DFT results

1. orthorhombic ordered TiGe0.25Si1.75 (I212121): r2SCAN V/N 14.2 Å^3/atom
2. tetragonal YCu2Ge2 (I4/mmm), (104) facet: r2SCAN surface energy per unit area 1.17 J/m^2
3. monoclinic AgCd2InS4 (Cm): r2SCAN compression modulus 57 GPa
4. Na4Sn (I4/m): r2SCAN net magnetic moment μ 0.00 Bohr magnetons per atom
5. monoclinic ordered Ga0.25Al0.75N (Pm): G0W0@r2SCAN (with r2SCAN's spin-orbit coupling added) smallest direct bandgap in single-shot GW (G₀W₀) with spin–orbit effects 5.52 eV, calculated Eg,dir − Eg (G0W0+SOC) 0.00 eV
6. tetragonal LaCu2Sn2 (P4/nmm): r2SCAN E_form -0.50 eV/atom
7. ScIn3O6 (R3): r2SCAN+rVV10 net magnetic moment μ 0.00 Bohr magnetons per atom
8. orthorhombic Cu2ZnSiSe4: r2SCAN crystallographic density Dx 5.28 g/cc, ΔE vs. competing phases 2 meV/atom, cohesive energy 3.50 eV/atom; vs lab value: density = 5.22 g/cm³ (orthorhombic wurtz-stannite, observed)
9. monoclinic AgV3O8 (P21/m): DD-r2SCANH with spin-orbit coupling calculated energy band gap 2.01 eV
10. CsCl-type HfCo, (110) facet: r2SCAN electron work function 4.13 eV
11. hexagonal Pt13Ag3 (P-6m2): r2SCAN shear modulus G 61 GPa, Young modulus 168 GPa
12. orthorhombic Pr2InN (Cmcm), (130) facet: r2SCAN surface energy per unit area 0.95 J/m^2
13. orthorhombic Ta5B6 (Cmmm): the Boltzmann equation for a metal (r2SCAN, scaled by Ziman's formula, with PBEsol's spin-orbit correction) electrical resistivity due to phonon scattering at 77 K in the Ziman approximation, using r2SCAN with any correction for spin-orbit interaction 1.42 μΩ cm
14. rhombohedral CaMnSe2 (R-3m): r2SCAN maximum local moment m_max 4.49 Bohr magnetons, Js 0.00 T, energy gain of the FM state over the most stable alternative spin configuration -5 meV per magnetic atom
15. rhombohedral NaCa2N (R3m): r2SCAN crystallographic density Dx 1.81 g/cc, ΔE vs. competing phases 12 meV/atom, cohesive energy 3.17 eV/atom, DOS at the Fermi level 0.31 per eV per atom
16. monoclinic Ba3Rh2In2 (C2/m): r2SCAN+rVV10 (remark: the magnetic order is undecided) net magnetic moment μ 0.09 Bohr magnetons per atom
17. monoclinic ordered BeSnAs1.5P0.5 (C2): perturbation theory (r2SCAN) electronic dielectric constant supplied to AMSET 11.0
18. orthorhombic MgPt2Sn2 (Pmmn): r2SCAN+rVV10, calibrated ¹¹⁹Sn Mössbauer isomer shift 1.71 mm/s
19. orthorhombic YNb3O9 (Pmc21): HSE06, with a core hole largest O 1s core-level shift between sites in HSE06 0.60 eV
20. CuGa3As2Te2 (C2), (001) surface: r2SCAN+rVV10 surface energy per unit area 0.68 J/m^2
21. rhombohedral Ba2Te (R-3m): r2SCAN maximum local moment m_max 0.06 Bohr magnetons, Js 0.00 T, magnitude of the spin polarization at the Fermi level 0.00 %, energy gain of the FM state over the most stable alternative spin configuration -14 meV per magnetic atom
22. tetragonal Ho2Be2GeO7 (P-421m): r2SCAN+rVV10 (remark: 4f moments left out) net magnetic moment μ 0.00 Bohr magnetons per atom
23. chalcopyrite AgGaS2 (I-42d): HSE06 calculated minimum direct band gap 2.25 eV, calculated Eg^SOC 2.24 eV; vs lab value: band gap = 2.7 eV (chalcopyrite, 298 K), band gap = 2.58 eV
24. stannite Ag2ZnSnS4: a photodiode's simulation (drift-diffusion, with HSE06's gap and carriers and r2SCAN's spectrum) (remark: for evenly absorbed light, since the calculation absorbs none) bandwidth (BW) as a photodiode 3.24 GHz, saturation current density J_sat 473.7 A/cm²